Calculated properties

crystal & space group & system & method & remark & result & measured \\
\hline
SrCoSi6 & P4/mmm & - & vdW-DF2 & - & atomic volume 18.0 Å³ per atom & - \\
Ti2SnC & R3m & - & vdW-DF2 & - & E$_{form}$ -0.59 eV/atom & - \\
Ca3SbCl3 & Pm-3m & - & MGGAC & - & m$_{e}$* 0.49 m_e & - \\
SiSn & P6$_{3}$mc & -1.5% biaxial strain in the (0001) plane, other dimensions held & DSH & - & calculated bandgap energy 0.91 eV & - \\
Ag$_{2}$CuAsO$_{4}$ & P1 & - & SevenNet-0 (machine-learned potential) & - & modulus of rigidity (Hill average) 15.04 GPa; E$_{VRH}$ 41.72 GPa; Poisson's ratio (Voigt–Reuss–Hill average) 0.387; speed of sound (longitudinal, polycrystalline) 3.665 km s⁻¹; polycrystalline shear wave velocity 1.575 km s⁻¹; elastic-constant Debye temperature T$_{D}$ 218.2 K & - \\
VPbO2 & R-3m & +2% uniaxial strain along [11-20], other dimensions held & BEEF-vdW & - & net spin moment 0.45 μ_B/atom & - \\
SrCdIn & C2/m & - & r²SCAN & - & calculated bandgap energy 0.00 eV & - \\
CdAl$_{4}$Sb$_{4}$S & R3m & - & HSE & - & atomic volume 28.6 Å³ per atom & - \\
HgN$_{6}$ & C2 & on the lattice of ZnN6 & HSE & without LO-TO splitting & highest phonon wavenumber at q = 0 (without LO–TO splitting) 2269 1/cm & - \\
Cd$_{4}$HgSSe$_{4}$ & R3m & - & GGA-PBEsol & - & E$_{form}$ -0.50 eV/atom & - \\
Ga$_{2}$SnS & I$\bar{4}$2d & - & PET-MAD-S 1.6 (machine-learned potential) & - & C44 26.78 GPa; maximum phonon frequency at Γ (simulation cell) 241.6 1/cm; Poisson's ratio (Voigt–Reuss–Hill average) 0.300; speed of sound (longitudinal, polycrystalline) 3.977 km s⁻¹; polycrystalline shear wave velocity 2.127 km s⁻¹; elastic-constant Debye temperature T$_{D}$ 241.2 K & - \\
CaAg2GaGe & I4mm & on the lattice of SrAg2GaGe & HSE & without LO-TO splitting & highest phonon wavenumber at q = 0 (without LO–TO splitting) 212 1/cm & - \\
Si$_{3}$GeO$_{8}$ & Cc & - & r²SCAN & - & ⟨ε$_{∞}$⟩ 2.624; n$_{∞}$ (orientational average) 1.620 & - \\
NbVRu & Cm & - & AM05 & - & density of states within about 0.4 eV of the Fermi energy 0.918 states/eV per atom & - \\
CaLaPdZn & F$\bar{4}$3m & - & r²SCAN & - & bulk resistivity at room temperature 30.7 uOhm cm & - \\
TiRhCu & C2/c & +4.5% biaxial strain in the (010) plane, other dimensions held & r²SCAN+D3(BJ)-ATM & - & calculated bandgap energy 0.00 eV & - \\
MoPt$_{3}$ & Pmmn & +1.6% biaxial strain in the (100) plane, other dimensions held & PET-OMat-S (machine-learned potential) & without LO-TO splitting & highest phonon wavenumber at q = 0 (without LO–TO splitting) 175 1/cm & - \\
A15 Ta3Au & Pm-3n & +1% biaxial strain in the (001) plane & GGA-PBEsol & - & density of states within about 0.2 eV of the Fermi energy 1.476 states/eV per atom; energy relative to the unstrained structure 4.739 meV/atom; mean in-plane stress (negative in compression) 4.417 GPa & - \\
FeB-type TiSi & Pnma & - & GGA-PBEsol & without LO-TO splitting & highest phonon wavenumber at q = 0 (without LO–TO splitting) 465 1/cm & - \\
γ-CsPbI3 & Pnma & - & DFT-LDA & - & calculated bandgap energy 2.34 eV & - \\
wakefieldite (YVO$_{4}$) & - & - & GGA-PBEsol & - & modulus of rigidity (Hill average) 50.70 GPa; E$_{VRH}$ 135.5 GPa; C11 248.0 GPa; C12 50.60 GPa; C13 87.16 GPa; C33 316.0 GPa & Young's modulus = 133 GPa, C11 = 244.5 GPa (zircon, 300 K, ultrasonic), C12 = 48.9 GPa, C13 = 81.2 GPa, C33 = 313.7 GPa (zircon, 300 K, ultrasonic) \\
KAgC$_{2}$ & P4/mmm & - & vdW-DF2 & - & calculated bandgap energy 2.37 eV & - \\
SrSiN2 & I-42d & - & r²SCAN & without LO-TO splitting & highest phonon wavenumber at q = 0 (without LO–TO splitting) 943 1/cm & - \\
orthorhombic GeSe & - & - & rVV10 & - & E$_{form}$ -0.26 eV/atom & formation enthalpy = -50.3 kJ/mol (298.15 K, fluorine combustion calorimetry) \\
Ba$_{2}$YAg$_{5}$S$_{6}$ & C2/m & +0.5% biaxial strain in the (010) plane & GAM & - & calculated bandgap energy 1.55 eV & - \\
MgHgZn$_{2}$S$_{4}$ & R3m & +2.4% biaxial strain in the (0001) plane, other dimensions held & DFT-LDA & - & energy relative to the unstrained structure 11.58 meV/atom; mean in-plane stress (negative in compression) 3.494 GPa & - \\
CaAgYZn & P4mm & - & DFT-LDA & - & E$_{form}$ -0.33 eV/atom & - \\
MgZnY$_{4}$Sc$_{2}$N$_{2}$ & I4/mmm & - & SevenNet-l3i5 (machine-learned potential) & doubtful: the cell and its end members may not have kept one structure & mixing energy relative to MgY$_{2}$ScN and ZnY$_{2}$ScN in the P4/mmm structure 7.437 meV/atom & - \\
SrMg$_{2}$PAs & I4mm & - & DFT-LDA & - & m$_{e}$* 0.25 m_e & - \\
Cu$_{2}$CrS$_{4}$ & I$\bar{4}$2m & - & rVV10 & - & C33 35.22 GPa; C44 11.35 GPa; Poisson's ratio (Voigt–Reuss–Hill average) 0.262 & - \\
Ti$_{2}$Hg & I4/mmm & - & DFT-LDA & - & density of states within about 0.2 eV of the Fermi energy 0.846 states/eV per atom; average Fermi velocity 2.629 10⁵ m/s & - \\
Ag$_{2}$WSe$_{4}$ & I$\bar{4}$2m & - & rVV10 & - & bulk elastic modulus 25 GPa & - \\